Q: What does DFT-PBEsol give for L11 CuPt (6 GPa)?
A: The volume is 13.1 Å3/atom.

As measured, CdS (F-43m) at ambient pressure has a volume of 24.81 Å³/atom (diffraction).
Q: What does PET-MAD-S 1.6+D3(BJ) (machine-learned potential) give for cubic cadmium sulfide [F4̄3m, no. 216] (2 GPa)?
A: The volume is 24.2 Å3/atom.

Q: What does PET-OMat-S (machine-learned potential) give for thallium bismuth telluride [R3̄m, no. 166]?
A: The volume is 36.6 Å3/atom.

Q: What does DFT-PBEsol give for BaBiLi [P6₃/mmc, no. 194]?
A: The volume is 32.1 Å3/atom.

As measured, BSc3Sn (Pm-3m) has a volume of 19.10 Å³/atom (diffraction).
Task: estimate the PET-OMAD-S (machine-learned potential) result for BSc₃Sn [Pm3̄m, no. 221].
Answer: volume 19.5 Å3/atom

In experiments on TaC (Fm-3m), the volume is 11.04 Å³/atom (diffraction).
Task: estimate the PET-OMAD-S (machine-learned potential) result for rocksalt tantalum carbide.
Answer: volume 10.9 Å3/atom

Task: estimate the DFT-PBEsol result for Ru₂TaTi [P4/mmm, no. 123].
Answer: volume 14.8 Å3/atom

Task: estimate the DFT-PBEsol result for ordered Mo₀.₅W₀.₅C [P3̄m1, no. 164].
Answer: volume 10.3 Å3/atom

Q: What does DFT-r2SCAN give for TaNbCN [Pmm2]?
A: The volume is 11.1 Å3/atom.

In the lab, unstrained H2CdO2 (Cm) shows a volume of 9.85 Å³/atom (diffraction).
Q: What does PBEsol+D3 give for H2CdO2 [P-3m1] (+2% biaxial strain in the (0001) plane)?
A: The volume is 9.4 Å3/atom.

Q: What does DFT (LDA) give for ordered W₀.₅Mo₀.₅ [Cmmm, no. 65]?
A: The volume is 15.3 Å3/atom.

Task: estimate the DFT (LDA) result for zincblende gallium antimonide (1 GPa).
Answer: volume 27.2 Å3/atom

Measurements on Mg3As2 (Pn-3m) find a volume of 22.70 Å³/atom (diffraction).
Q: What does PET-OMAD-S (machine-learned potential) give for magnesium arsenide [C2/m, no. 12]?
A: The volume is 21.0 Å3/atom.

In the lab, TaN (P-62m) shows a volume of 11.34 Å³/atom (diffraction).
Task: estimate the vdW-DF-cx result for ε-tantalum nitride [P6̄2m, no. 189].
Answer: volume 11.3 Å3/atom

Task: estimate the DFT-PBEsol result for Co₂RhTa [P4/mmm, no. 123].
Answer: volume 12.5 Å3/atom

As measured, Au2Na (Fd-3m) has a volume of 20.16 Å³/atom (diffraction).
Task: estimate the PET-MAD-S 1.6 (machine-learned potential) result for Au₂Na [P6/mmm, no. 191].
Answer: volume 19.2 Å3/atom